Computed values

Mg8Rh4BeB23 (No. 6) by DFT-r2SCAN -> G 126 GPa, Young's modulus E 308 GPa
MgZrRh2(11-20) slab (No. 194) by DFT-r2SCAN -> work function Φ 4.11 eV
Mn3Zn2N (No. 213) by DFT-r2SCAN -> E_f -0.29 eV atom⁻¹
Ca2GdTaO6 (P21) by DFT-r2SCAN -> max. atomic moment 6.86 Bohr magnetons, μ_0M_s 0.00 T, FM stabilisation energy against the most favourable competing order -1 meV per magnetic atom
Cu2Ti5O12 (No. 14) by r2SCAN+U+rVV10 -> atomic volume 10.3 Å³/atom
RuTa2O6(100) slab (No. 136) by DFT-r2SCAN -> specific surface energy 1.64 J m-2
Ag4HgGe2S7 (Cc) by r2SCAN+rVV10 -> atomic volume 22.2 Å³/atom; vs experiment: volume = 22.32 Å³/atom (diffraction)
AgCuVO4 (No. 62) by DFT-r2SCAN -> G 33 GPa, Young's modulus E 89 GPa
CaNi2O4 (No. 57) by DFT-HSE06 -> calculated band gap 2.26 eV
Rb2MgSnS4 (No. 121) by r2SCAN+rVV10 -> magnetic moment 0.00 μ_B/atom
ordered Hg0.75Cd0.25Se(110) slab (No. 31) by r2SCAN+rVV10 -> ionisation energy 5.65 eV
Ba3O(O2)2 (I4mm) by DFT-r2SCAN -> K0 66 GPa